- Cu5Pd (space group P4/mmm): r²SCAN calculated band gap 0.00 eV
- C6H6BrN (space group P21/m): r²SCANh calculated band gap 4.68 eV
- tungsten diselenide (space group P-6m2), at 8 GPa: OFR2 calculated band gap 1.03 eV [expt.: WSe2 (P-6m2): optical gap = 1.66 eV (film, 1 layer, 300 K, micro-photoluminescence)]
- GeLiNaO6Te (space group R3), -2% biaxial strain in the (0001) plane: GLLB-SC calculated band gap 6.64 eV
- CrIn4MgSe8 (space group R3m): HSE calculated band gap 0.00 eV
- Au2CuTa (space group P4/mmm): HSE calculated band gap 0.00 eV
- AlCo8NbTi2 (space group Fmmm), -1% biaxial strain in the (001) plane: HSE calculated band gap 0.00 eV
- ordered Zn0.25Cd0.75S (space group I-42m): HSE calculated band gap 2.32 eV
- AuIn2BiSe2 (space group I-4m2): r²SCAN+SOC calculated band gap 0.00 eV
- BGa4P5 (space group R3m), at 3 GPa: HSE calculated band gap 1.48 eV
- ordered Ga0.5In0.5P0.75As0.25 (space group Cmm2), P1 order: evGW@r²SCAN calculated band gap 1.60 eV
- C6H10N4O (space group P-1), at 0.5 GPa: HSE06+D3 calculated band gap 5.10 eV
- germanium dioxide (space group I41/amd): DD-r²SCANH calculated band gap 5.99 eV [expt.: GeO2 (amorphous): optical gap = 5.6 eV (absorption edge, fused glass)]
- Pb6S5Se (space group C2/m), +1.6% uniaxial strain along [100], other dimensions held: mBEEF calculated band gap 0.79 eV
- Fe2Ga4Sc (space group I4/mmm), at 4 GPa: r²SCAN calculated band gap 0.00 eV
- cubic antiperovskite Ca3GeO, at 1 GPa: HSE calculated band gap 0.51 eV [expt.: Ca3GeO (Imma) at ambient pressure: band gap = 0.8 eV (powder, diffuse reflectance)]
- AgC5N6H3 (space group P21/c), +2.4% uniaxial strain along [001], other dimensions held: GGA-PBEsol calculated band gap 1.35 eV
- In2MgN4Sn (space group Pmm2): HSE calculated band gap 0.85 eV
- ordered Cd0.2Zn0.8Se (space group I-4m2), on the lattice of PbZn4Se5: TASK calculated band gap 2.22 eV [expt.: Cd0.2Zn0.8Se (alloy, zincblende, F-43m): band gap = 2.37 eV (film, 300 K, spectroscopic ellipsometry)]
- Mn2Cl2BrI (space group R3m): evGW0@r²SCAN calculated band gap 4.09 eV
- NbS2Se2Sn (space group P-3m1), +1% biaxial strain in the (0001) plane, other dimensions held: PBEsol+DMFT calculated band gap 0.00 eV
- AuCaGeNaS4 (space group C2), -1.5% biaxial strain in the (010) plane: sX-LDA calculated band gap 2.39 eV
- lead zirconate (space group R-3c): DD-r²SCANH calculated band gap 4.38 eV
- wurtzite aluminum antimonide (space group P63mc): HSE calculated band gap 1.54 eV [expt.: AlSb (phase not stated): band gap = 1.6 eV (indirect, approximate absorption edge, optical absorption)]